First-principles data

[DFT-LDA] HfNb in Fd-3m: density of states within about 0.2 eV of the Fermi energy = 1.573 states/eV per atom, average band velocity magnitude at EF = 4.441 10⁵ m/s
[r2SCAN meta-GGA] ordered In0.25Ga0.75P0.25Sb0.75 in P3m1, ε_[0001] = +1%, uniaxial (remark: without LO-TO splitting): highest Γ-point phonon frequency = 335 1/cm
[DFT (PBEsol)] Ca2PtNiGe2 in P-4m2: formation enthalpy = -0.7 eV atom⁻¹
[HSE06 hybrid DFT] Mo5WH6 in P-62m: vL (polycrystal) = 6.886 km/s, speed of sound (shear waves, polycrystal) = 3.864 km/s, ΘD (elastic) = 625.3 K
[HSE06 hybrid DFT] Ca2Rh3Mg in R-3m: average volume per atom = 18 A^3/atom
[DFT (PBEsol)] Pt (platinum): density of states within about 0.4 eV of the Fermi energy = 1.520 states/eV per atom, Voigt–Reuss–Hill shear modulus = 66.08 GPa, Young's modulus E in the Hill approximation = 184.2 GPa, elastic tensor component C11 = 360.4 GPa, elastic tensor component C12 = 254.9 GPa, elastic tensor component C44 = 76.85 GPa; vs lab value: shear modulus 61 GPa (fcc, commercial purity), Young's modulus 173 GPa (fcc, 293 K), C11 347 GPa (cubic, single crystal, 298 K), C12 251 GPa (cubic, single crystal, 298 K), C44 76 GPa (fcc)
[MACE-MPA-0 (machine-learned potential)] CaGa3 in Pm-3m: lowest optical-branch frequency at the BZ center (negative for an imaginary mode) = 45.73 1/cm
[PET-OMat-S (machine-learned potential)] La2IrAg in R3m: average volume per atom = 30 A^3/atom
[HSE06 hybrid DFT] NbMo in Fd-3m: lowest optical-branch frequency at the BZ center (negative for an imaginary mode) = 214.5 1/cm
[r2SCAN meta-GGA] Mg2Cd2Hg2TeS5 in C2, ε_[010] = -1.5%, uniaxial: lowest optical-branch frequency at the BZ center (negative for an imaginary mode) = 18.11 1/cm
[DFT (PBEsol)] Mo2SiP in P4mm: bulk modulus B = 231 GPa
[HSE06 hybrid DFT] wurtzite cadmium(II) telluride, +1.5% (11-20) biaxial strain: calculated E_gap = 1.4 eV; vs lab value: CdTe (P63mc): band gap 1.47 eV (film, UV-Vis absorption)
[r²SCAN+D3(BJ)] PdGeS4 in C2/m: me* = 0.49 m_e
[DFT (PBEsol)] LiTl2AlCl6 in Fm-3m: bulk modulus B = 31 GPa
[rVV10] bismuthinite (Bi2S3) in Pnma, +0.75% biaxial strain in the (100) plane (remark: without LO-TO splitting): highest Γ-point phonon frequency = 278 1/cm
[r2SCAN meta-GGA] TiRuO3 in R-3: me* = 1.06 m_e
[DFT (PBEsol)] Hf4ZnC2P in P-6m2 (remark: without LO-TO splitting): highest Γ-point phonon frequency = 560 1/cm
[PET-MAD-S 1.6 (machine-learned potential)] ScS (scandium monosulphide) in P63/mmc: lowest optical-branch frequency at the BZ center (negative for an imaginary mode) = 204.4 1/cm
[DD-r²SCANH+SOC] GaNbO4 (gallium orthoniobate) in C2/m, +1.5% (010) biaxial strain: calculated E_gap = 6.2 eV
[WC] TiNb2CN2 in P-3m1: calculated E_gap = 0.0 eV
[LMBJ] ScAlN2 in R-3m: calculated E_gap = 1.8 eV
[HLE17] ordered Sn0.2Si0.8C in I-4 (remark: doubtful): me* = 0.35 m_e
[rVV10] BiSCl (bismuth sulfide chloride) in P3m1: calculated E_gap = 1.4 eV; vs lab value: BiSCl (SbSI type, Pnma): band gap 1.89 eV
[PET-OMat-S (machine-learned potential)] chalcopyrite copper aluminium diselenide, +2.25% strain along [110], no Poisson relaxation: elastic strain energy = 3.697 meV atom⁻¹, σ (uniaxial, tension positive) = 2.295 GPa